DFT results

Formula, Symmetry, Case, experiment, Functional, Result
tetragonal Pt8Zr, I4/mmm, -, -, DFT-r2SCAN, average DOS within approximately ±0.2 eV of the Fermi level 0.885 states/eV per atom; Voigt–Reuss–Hill shear modulus 85.31 GPa; VRH Young's modulus 230.1 GPa; C11 378.9 GPa; C12 168.2 GPa; C13 213.2 GPa
tetragonal Hf2N, P42/mnm, -, -, WC, E_f -1.50 eV/atom
Ca2RuPdZn, Imm2, -, -, DFT-r2SCAN, cell parameter a 4.162 Å; b lattice parameter 8.773 Å; unit cell dimension c 5.668 Å; ρ 5.665 g cm⁻³; mean nearest-neighbor separation 2.713 Å
orthorhombic CrAl2, Pnma, ↑↓↑↓ spin stacking of (010) planes, -, DFT-PBEsol, average DOS within approximately ±0.4 eV of the Fermi level 0.660 states/eV per atom; maximum local spin moment 1.705 Bohr magnetons; ΔE vs. ferromagnetic start 22.81 meV per Cr atom
orthorhombic GdCoPbSi2, Aem2, -, -, BEEF-vdW, magnetic moment per atom 1.38 μ_B/atom
triclinic C32H34N2O2S2, P-1, at 1.5 GPa, "C32H34N2O2S2 (P-1): a = 5.055, b = 8.317, c = 16.473 Å (single crystal, 173 K, single-crystal X-ray diffraction, on the paper's own axes)", r2SCAN+D3(BJ), unit cell dimension c 15.41 Å; ρ 1.533 g cm⁻³; mean nearest-neighbor separation 1.163 Å; min. N–1NN distance 1.380 Å; longest N–neighbour distance in the first coordination sphere 1.444 Å; relative volume variation -8.874 %
monoclinic C6H7NO3, P21/m, -, "volume 9.54 Å³/atom (200 K, diffraction)", r2SCAN+D3(BJ), volume per atom 9.0 A^3/atom
tetragonal Ba4Cu8SnBiAs6, I-42m, -, -, DFT-PBEsol, theoretical band gap 0.00 eV